Computed values

orthorhombic strontium gold zinc silicide Sr₂Au₂ZnSi₅ in #38, +1% uniaxial strain along [100], other dimensions held; mBEEF; calculated band gap 0.00 eV
cubic barium thallium tantalum oxide Ba₂TlTaO₆ in #225, +1.6% uniaxial strain along [001]; DFT-r2SCAN; energy relative to the unstrained cell 1.979 meV/atom; uniaxial stress, positive in tension 2.597 GPa
cubic Ca-La-Pd-Zn compound CaLaPdZn in #216; MACE-MPA-0 (machine-learned potential) (remark: without LO-TO splitting); highest zone-center phonon frequency 147 cm⁻¹
tetragonal Co-Ir-Ni-Cu compound CoIrNi₂Cu₈ in #139; DFT-r2SCAN (remark: doubtful); spin polarisation near the Fermi level -21.89 %
tetragonal Au₂Cu₂Mg₂ScZr in #115; rSCAN (remark: doubtful: it includes the strain energy of another functional's geometry); formation energy -0.46 eV per atom
monoclinic As₂BaO₈Ti in #12; DFT-PBEsol (remark: without LO-TO splitting); highest zone-center phonon frequency 916 cm⁻¹
tetragonal niobium vanadium cobalt antimonide NbVCo₂Sb₂ in #115; TM; net magnetic moment 0.33 μB per atom
tetragonal Sc-Zr-Zn-In compound Sc₈Zr₂ZnIn in #139; DFT-r2SCAN; density 4.312 g/cm³; mean distance to the nearest neighbour 3.101 Å; lattice constant a 4.584 Å; lattice constant c 26.48 Å; mean distance from the In site to its 12 nearest neighbours 3.083 Å
quartz (silicon dioxide) in #154, +0.5% uniaxial strain along [0001]; PET-OMat-S+D3(BJ) (machine-learned potential); energy relative to the unstrained cell 0.098 meV/atom; uniaxial stress, positive in tension 0.494 GPa
brownmillerite-type In₂O₅Sr₂, +1.2% biaxial strain in the (100) plane; DFT-r2SCAN; lattice constant a 15.67 Å; lattice constant b 6.140 Å; lattice constant c 5.907 Å; density 5.668 g/cm³; mean distance to the nearest neighbour 2.173 Å; shortest distance from In to its first shell of neighbours 2.028 Å [experiment: In2O5Sr2 (Ima2): a = 15.84, b = 6.049, c = 5.81 Å (diffraction, on the paper's own axes)]
Ag3Au3O4 in R-3m; SevenNet-l3i5 (machine-learned potential); volume 17.8 Å³ per atom
rhombohedral ordered Al₀.₂Sc₀.₆Ga₀.₂N in #160; DFT-r2SCAN; calculated band gap 0.84 eV
Mg3Cd2HgS6 in C2/m; DFT-PBEsol; volume 23.9 Å³ per atom
tetragonal Fe-Co-Sn compound Fe₃CoSn₈ in #89; DFT-PBEsol (remark: doubtful); volume 18.1 Å³ per atom
antimonselite (antimony(III) selenide), +2% uniaxial strain along [001]; r2SCAN+D3(BJ) (remark: without LO-TO splitting); highest zone-center phonon frequency 233 cm⁻¹ [experiment: Sb2Se3 (Pnma): highest zone-centre phonon = 213 cm⁻¹ (at 300 K, by Raman spectroscopy, on a single crystal)]
monoclinic Ba₆SSe₃Te₂ in #12; PET-OMAD-S (machine-learned potential); shear modulus (Hill average) 19.85 GPa; Young's modulus (Hill average) 50.30 GPa; Poisson's ratio (Hill average) 0.267; longitudinal speed of sound in a polycrystal 3.513 km/s; transverse speed of sound in a polycrystal 1.981 km/s; elastic Debye temperature 197.1 K
tetragonal Hf-Rh-Ni compound HfRh₂Ni in #123; GAM; density of states within about 0.2 eV of the Fermi level 1.226 states/eV per atom; mean Fermi velocity 2.692 10⁵ m/s
PoCl in C2/m, +1.5% biaxial strain in the (001) plane; rVV10; volume 31.6 Å³ per atom
CaYPS in R3m; PET-OMat-S (machine-learned potential); bulk modulus 66 GPa
monoclinic ordered Hf₀.₇₅Zr₀.₂₅B in #8; RPA@r2SCAN; formation energy -0.73 eV per atom
tetragonal Sr-Rh-Zn-Al compound SrRhZnAl₂ in #107; DFT-PBEsol; density of states within about 0.2 eV of the Fermi level 0.530 states/eV per atom; shear modulus (Hill average) 34.54 GPa; Young's modulus (Hill average) 89.36 GPa; elastic constant C11 111.5 GPa; elastic constant C12 40.09 GPa; elastic constant C13 57.83 GPa
ScSn in Cmcm; DFT (LDA); volume 22.2 Å³ per atom
Cs3Au2I in Immm, -1% uniaxial strain along [001]; DFT-HSE06; calculated band gap 3.25 eV
MgSeO4 in Cmcm; r2SCAN+D3(BJ); formation energy -1.63 eV per atom [experiment: MgSeO4 (phase not stated): formation enthalpy = -968.51 kJ/mol (298 K)]